HfIrNi2Ge2 (P4mm) | r²SCAN | a: 3.680 Å | cell parameter along the c axis: 6.307 Å | density ρ: 12.31 g/cc | average nearest-neighbor distance: 2.416 Å | average distance d_avg from Hf to the 9 nearest atoms: 2.788 Å
Y2AuCuSi2 (P-6m2), neutral Si vacancy (next to 3 Au), 24-atom cell, from the pure elements | r2SCAN+SOC | formation energy E_f: 2.07 eV
Mn2As2Se5S3 (P1, #1) | LDA | magnetic moment per atom: 0.36 μ_B/atom
La6Al7 (R-3m) | PET-OMAD-S (machine-learned potential) | G_Hill: 21.62 GPa | E_VRH: 56.87 GPa | C11: 83.24 GPa | C12: 34.72 GPa | C13: 32.81 GPa | C33: 95.63 GPa
Ti4Nb3C3N4 (I4mm, #107), substitutional P on the N site (P_N) (next to 1 Nb and 5 Ti), 12.5% P doping | r²SCAN | a: 3.125 Å | cell parameter along the c axis: 30.80 Å | mean distance between the dopant and its 6 nearest neighbours: 2.264 Å | relative change in mean atomic volume: 3.856 %
Ge4C (C2/m, #12) | GGA-PBEsol (remark: without LO-TO splitting) | highest phonon wavenumber at q = 0 (without LO–TO splitting): 646 cm⁻¹
YTaO4 (Pmn2_1, #31) | HSE | E_form: -3.18 eV per atom [lab value: YTaO4 (M' monoclinic, P2/c): formation enthalpy = -3.571 eV/atom (powder, 298 K, oxide melt solution calorimetry with literature oxide enthalpies)]
ST12 Si | SCAN0 | calculated Eg: 2.51 eV [lab value: Si (phase not stated): band gap = 1.12 eV (near room temperature)]
BaPdSb2 (P2_1/m, #11) | optB88-vdW | density of states within about 0.4 eV of the Fermi energy: 0.419 states/eV per atom
Mg4Bi2N (I4/mmm, #139) | PET-OMat-S (machine-learned potential) | frequency of the lowest Γ-point optical mode (negative values denote imaginary frequencies): 56.75 cm⁻¹
LaAg8Te6 (R-3, #148) | r²SCAN | a: 7.837 Å | cell parameter along the c axis: 23.15 Å
BaAl2Ga2O7 (P6_3/m, #176) | HSE | V/N: 12.2 A^3/atom
Pt4Cu (I4/m, #87) | EAM (force field) | G_Hill: 73.69 GPa | E_VRH: 202.8 GPa | C11: 353.2 GPa | C12: 221.9 GPa | C13: 240.3 GPa | C33: 342.5 GPa
GeSiO4 (P2221) | DD-r2SCANH | calculated largest energy gap near the Fermi level: 9.379 eV | calculated highest occupied to lowest unoccupied eigenvalue gap: 9.379 eV
Sc4SiPS2, (100) film, about 10 Å thick | SOGGA (remark: doubtful) | density of states within about 0.2 eV of the Fermi energy: 0.282 states/eV per atom
NbCoP (Pnma), (100) surface, 9.1 Å film | HSE | electron work function: 4.76 eV